Calculated properties

- RuPt3 (Pmmm): BEEF-vdW E_f 0.03 eV/atom
- Cu3PS4 (P-43m): PET-OMAD-S (machine-learned potential) E_f -0.31 eV/atom
- C49-titanium disilicide: PET-OMat-S (machine-learned potential) E_f -0.56 eV/atom; vs measured: TiSi2 (Fddd): formation enthalpy -160 kJ/mol (mass spectrometry)
- tetragonal Zr4PdAg (I422): HSE E_f -0.20 eV/atom
- tetragonal MgHg3S4 (P-4m2): WC (remark: doubtful: it includes the strain energy of another functional's geometry) E_f -0.51 eV/atom
- orthorhombic Cd6PtAg (Amm2): PET-OMat-S (machine-learned potential) E_f -0.13 eV/atom
- InGa3P2As2 (Pm): PBEsol+D3(BJ) (remark: doubtful: it includes the strain energy of another functional's geometry) E_f -0.23 eV/atom
- monoclinic WTiSiGe3 (C2): GGA-PBEsol E_f -0.29 eV/atom
- monoclinic Bi2InSbSe6 (Pm): HSE E_f -0.38 eV/atom
- hexagonal RbAgS (P6_3/mmc): r²SCAN E_f -0.79 eV/atom
- KZn2AlS4 (I-42m): TM (remark: doubtful: it includes the strain energy of another functional's geometry) E_f -0.92 eV/atom
- BaSr3SnGe3 (Pmm2): r²SCAN E_f -0.72 eV/atom
- orthorhombic IrCoGeSi (Pmn2_1): PET-OMat-S (machine-learned potential) (remark: doubtful: it relaxed to a cell whose proportions differ from the given one's by over 8%) E_f -0.42 eV/atom
- monoclinic SnBrI3 (P2_1): PET-OMAD-S+D3(BJ) (machine-learned potential) E_f -0.75 eV/atom
- orthorhombic V5Ag (Cmmm): PET-MAD-S 1.6 (machine-learned potential) E_f 0.16 eV/atom
- trigonal ZrW2SSe5 (P3m1): r2SCAN+rVV10 E_f -0.74 eV/atom